First-principles data

With rVV10, we obtain for a sheet of Hf3PtS4Te4 in P2/m (1 layer) a work function φ of 5.07 eV.

With DFT-LDA, we obtain for the (0001) rhombohedral Fe surface in R$\bar{3}$m, no. 166 (19.3 Å slab) a work function φ of 5.52 eV. Measurements on Fe (bcc, Im-3m) find a work function of 4.68 eV (He I UPS).

With DFT-LDA, we obtain for the (001) surface of HfPdAu2 in Pmmn (15.0 Å film) a work function φ of 4.93 eV.

Calculations on a sheet of rhombohedral Al1 In1 Se3 in R3m, no. 160 (2-layer) with rVV10 (remark: doubtful) yield a work function φ of 6.16 eV.

With HISS, we obtain for a (100) film of Ge1 Zr2 (thickness ~10 Å, Sc replacing the outermost Zr atoms) a work function φ of 3.43 eV.

With HSE06 hybrid DFT, we obtain for the (001) tetragonal Au1 Ti2 surface in I4/mmm, no. 139 (16.7 Å slab) a work function φ of 4.22 eV.

With DFT (PBEsol), we obtain for the (11$\bar{2}$0) hexagonal N4 Nb2 Ta1 V1 surface in P$\bar{6}$m2, no. 187 (5.8 Å slab) a work function φ of 4.15 eV.

With r²SCAN+D3(BJ), we obtain for the (110) orthorhombic Ge2 Hf1 surface in Cmcm, no. 63 (14.7 Å slab) a work function φ of 3.35 eV.

With DFT-LDA, we obtain for a sheet of monoclinic Mo2 Se1 Te3 in Pm, no. 6 (2-layer) (remark: doubtful) a work function φ of 4.65 eV.

With DFT (PBEsol), we obtain for the (010) monoclinic Ca4 In1 Pd1 surface in C2/c, no. 15 (13.8 Å slab) a work function φ of 2.99 eV.

Calculations on a (10-10) film of B1 Ru1 (thickness ~12 Å, C replacing the outermost B atoms) with HSEsol yield a work function φ of 5.22 eV.

With r2SCAN meta-GGA, we obtain for the (100) orthorhombic Au3 Cu1 surface in Pmmn, no. 59 (11.6 Å slab) a work function φ of 5.10 eV.